crystal  symmetry  system  functional  remark  result  experimental value
orthorhombic ordered Zn0.4Cd0.6S0.2Se0.8  Imm2  -  DFT-PBEsol  -  heat of formation -0.61 eV/atom  -
orthorhombic CH4N2Se  Pmc2_1  on the lattice of CH4N2S  TASK  doubtful: a control may not isolate what it is meant to, or may not be quite as described  directionally averaged hole effective mass (harmonic mean) 1.091 m₀  -
carbon dioxide phase III  -  -  rev-vdW-DF2  -  directionally averaged hole effective mass (harmonic mean) 2.898 m₀  -
rhombohedral CoAu6  R-3m  -  EAM (force field)  -  polycrystalline shear modulus in the Voigt-Reuss-Hill approximation 32.08 GPa; Hill Young's modulus E_H 90.59 GPa; elastic stiffness c11 230.3 GPa; elastic stiffness c12 151.8 GPa; elastic stiffness c13 137.3 GPa; elastic stiffness c33 227.2 GPa  -
rhombohedral copper indium diselenide  R-3m  -  SevenNet-l3i5 (machine-learned potential)  -  V/N 20.7 Å³ per atom  CuInSe2 (I-42d): volume = 24.26 Å³/atom (diffraction)
rhombohedral strontium manganite  R-3c  -  WC  not the ground state  DOS near E_F (about ±0.2 eV) 0.334 states/eV per atom; DOS spin polarization near E_F 98.01 %; largest single-site spin moment (m_max) 2.487 μ_B  SrMnO3 (Pm-3m): ordered moment = 2.6 μB (for Mn, 77 K, neutron diffraction)
ZnHfO3  Amm2  -  WC  -  V/N 16.9 Å³ per atom  -
tetragonal Ru2Ir9Co  P4/mmm  -  DFT (r2SCAN)  doubtful  largest single-site spin moment (m_max) 2.067 μ_B  -
BiSbTe3  -  2D sheet  HSEsol  -  calculated energy gap 1.16 eV  -
tetragonal Ba2AgPd3Al4  P-4m2  -  PET-OMAD-S (machine-learned potential)  -  heat of formation -0.53 eV/atom  -
hexagonal Ni5Cu  P-6m2  +1.5% biaxial strain in the (0001) plane, other dimensions held  DFT (r2SCAN)  -  DOS near E_F (about ±0.2 eV) 1.185 states/eV per atom; DOS spin polarization near E_F -74.80 %; largest single-site spin moment (m_max) 0.777 μ_B; orbital contribution to the magnetic moment of the most magnetic element 0.054 μ_B; strain energy E_s 6.740 meV atom⁻¹; avg. in-plane stress (+ = tension) 6.613 GPa  -
HfSn2PtS8  P3m1  +3.6% biaxial strain in the (0001) plane  TM  -  calculated E_g (direct) 1.395 eV  -
tetragonal FeIr4In3  P4/mmm  -  GAM  doubtful: it relaxed to a cell whose proportions differ from the given one's by over 8%  total magnetic moment per atom 0.60 μB per atom  -
orthorhombic ordered Sn0.5Ge0.5O2  Cmmm  +2.4% biaxial strain in the (100) plane  mBEEF  -  directionally averaged hole effective mass (harmonic mean) 1.526 m₀; strain energy E_s 15.02 meV atom⁻¹; avg. in-plane stress (+ = tension) 10.99 GPa  -
cubic Ti2MoNi  Fm-3m  -  OFR2  -  heat of formation -0.29 eV/atom  -
monoclinic K2CdCl4  C2/m  -  MS1  -  V/N 28.7 Å³ per atom  -
trigonal ordered GaTe0.5Se0.5  P-3m1  -  PET-OMAD-S+D3(BJ) (machine-learned potential)  -  lowest zone-center optical phonon frequency (negative if imaginary) 23.80 cm⁻¹  -
cubic Nb6NiCu  Pm-3  -  r2SCAN+rVV10  -  calculated energy gap 0.00 eV  -
Ga2B2As3Sb  P3m1  -2% biaxial strain in the (10-10) plane  DFT (r2SCAN)  -  V/N 18.8 Å³ per atom  -
Sc2MnGeO6  R3  -  PET-OMat-S (machine-learned potential)  -  V/N 11.4 Å³ per atom  -
cubic MgAu2Ga  Fm-3m  -  DFT (LDA)  without LO-TO splitting  maximum zone-center phonon frequency (no LO-TO splitting) 243 cm⁻¹  -
orthorhombic Rb2Ag2HfSe4  C222  -  hybrid DFT (HSE06)  doubtful  directionally averaged hole effective mass (harmonic mean) 0.720 m₀  -
tetragonal RuCuAl4  P4/mmm  +2.25% biaxial strain in the (001) plane  MACE-MPA-0 (machine-learned potential)  -  V/N 17.0 Å³ per atom  -
rhombohedral Ba3La3LuO9  R3  -  WC  doubtful: it includes the strain energy of another functional's geometry  heat of formation -3.31 eV/atom  -